First-principles data

We ran EAM (force field) on ZrAuCuAl [F-43m] and found that its mean atomic volume is 17.7 Å³ per atom.
We ran LDA on VIr3 [Pmmn] and found that its mean atomic volume is 13.5 Å³ per atom. Measurements on VIr3 (Pm-3m) find a volume of 13.83 Å³/atom (diffraction).
We ran PET-MAD-S 1.6 (machine-learned potential) on ZrRh2Ga [Immm] and found that its mean atomic volume is 15.6 Å³ per atom.
When HfTa3Ga4Sb4 [I4mm] is calculated with GGA-PBEsol, the density of states N(E) averaged over approximately EF ± 0.4 eV is 0.515 states/eV per atom.
When Ti6RhNi [Pm-3] is calculated with GGA-PBEsol, the bulk modulus K is 152 GPa.
When La2Br4ICl [Amm2] (at a pressure of 1 GPa) is calculated with PET-OMAD-S (machine-learned potential) (remark: doubtful: it relaxed to a cell whose proportions differ from the given one's by over 8%), the mean atomic volume is 31.6 Å³ per atom.
When GaAl3As2PSb [Pm] is calculated with r²SCAN, the hole effective mass mh* harmonically averaged over directions is 0.249 m_0, the frequency of the highest optical mode at Γ in the computed cell is 409.2 1/cm and the mixing energy relative to GaAl3As3Sb and GaAl3P3Sb in the Amm2 structure is 1.049 meV per atom.
We ran r²SCAN on Pd2Au2Sn [I4/mmm] and found that its product of resistivity and electron mean free path along the c direction is 17.42 10⁻¹⁶ Ω m².
We ran r²SCAN+SOC on Ti3Co2Ir3 [P-62m] (-3.6% axial strain in the [0001] direction) and found that its density of states N(E) averaged over approximately EF ± 0.2 eV is 0.961 states/eV per atom, its ΔE vs. the undeformed cell is 14.80 meV per atom and its longitudinal stress in uniaxial tension (+) or compression (−) is -9.690 GPa.
We ran HSE12 on CaZnTe2 [P-31m] and found that its mean atomic volume is 28.4 Å³ per atom.
We ran LDA on HfTaPtSe6 [P3m1] (remark: doubtful: it includes the strain energy of another functional's geometry) and found that its heat of formation is -0.81 eV per atom.
We ran r²SCAN+SOC on HgZnSTe [I212121] and found that its hole effective mass mh* harmonically averaged over directions is 0.156 m_0.
We ran GGA-PBEsol on RhIrCu6 [P4/mmm] and found that its bulk modulus K is 206 GPa.
We ran LDA on Ga2AlAs3 [P3m1] and found that its calculated min. direct gap is 0.652 eV.
We ran PET-MAD-S 1.6+D3(BJ) (machine-learned potential) on Mg2CdZn2S5 [I-4m2] and found that its minimum optical phonon frequency ω_min at the Γ point (imaginary modes negative) is 48.03 1/cm.
When TiGe2 [I4/mmm] is calculated with HSEsol, the minimum optical phonon frequency ω_min at the Γ point (imaginary modes negative) is 129.3 1/cm.
When Ti5GaAl4 [P4/mmm] is calculated with r²SCAN, the intrinsic resistivity at 300 K is 17.4 micro-ohm cm.
When scheelite-type ScVO4 [I41/a] (+0.75% biaxial strain in the (001) plane) is calculated with r²SCAN (remark: without LO-TO splitting), the highest Γ-point phonon frequency is 831 1/cm. In experiments on unstrained ScVO4 (I41/a), the highest zone-centre phonon is 826.1 cm⁻¹ (powder, Raman).
We ran r²SCAN+rVV10 on Sr2CoZnO2Se2 [P3m1] (-1% axial strain in the [11-20] direction) (remark: not the ground state) and found that its mean atomic volume is 20.0 Å³ per atom.
We ran WC on LaCuO2 [P63/mmc] and found that its calculated band gap Eg is 2.43 eV.
We ran SevenNet-l3i5 (machine-learned potential) on RuIr5 [Cmmm] (+3% biaxial strain in the (001) plane) (remark: without LO-TO splitting) and found that its highest Γ-point phonon frequency is 215 1/cm.
When AgAuGa2Se4 [I-4] is calculated with PET-OMAD-S (machine-learned potential), the heat of formation is -0.35 eV per atom.
When ZnGa7 [Fm-3m] is calculated with HSE12 (remark: doubtful: the k-mesh, or the interpolation on it, may be too coarse), the density of states N(E) averaged over approximately EF ± 0.2 eV is 0.238 states/eV per atom.
When Hf2N [R-3m] is calculated with r²SCAN (remark: without LO-TO splitting), the highest Γ-point phonon frequency is 548 1/cm.
We ran TM on NiPt2Fe [P4/mmm] and found that its density of states N(E) averaged over approximately EF ± 0.4 eV is 0.826 states/eV per atom, its spin polarisation of the electronic states near the Fermi level is -55.91 % and its maximum atom-resolved spin moment is 3.228 Bohr magnetons.
When ZnGa2GeN4 [I-42m] (biaxially strained by +4.5% in the (001) plane) is calculated with GGA-PBEsol, the minimum optical phonon frequency ω_min at the Γ point (imaginary modes negative) is 169.8 1/cm, the average lattice thermal conductivity at 300 K is 55.50 W/m·K, the in-plane (⊥ c) lattice thermal conductivity at 300 K is 54.79 W/m·K and the average lattice thermal conductivity of the isotopically pure crystal at 300 K is 59.38 W/m·K.
When Ti3HfC2N2 [Cmmm] (cell parameters taken from Ti3NbC2N2) is calculated with AM05, the density of states N(E) averaged over approximately EF ± 0.2 eV is 0.307 states/eV per atom.
When Ta2ZrN3 [Ima2] is calculated with HSE06, the density of states N(E) averaged over approximately EF ± 0.4 eV is 0.181 states/eV per atom.
When KMgCuS2 [P2/c] is calculated with GGA-PBEsol, the bulk modulus K is 25 GPa.
We ran HSE12s+SOC on InCu3O2 [R-3m] (at a pressure of 10 GPa) and found that its calculated band gap Eg is 0.00 eV.
When MnZnSi [I4/mmm] is calculated with optB86b-vdW, the mean atomic volume is 13.5 Å³ per atom.
We ran r²SCAN on Fe3GaAl2 [P4/mmm] (-3.6% biaxial strain in the (001) plane) and found that its mean atomic volume is 12.9 Å³ per atom.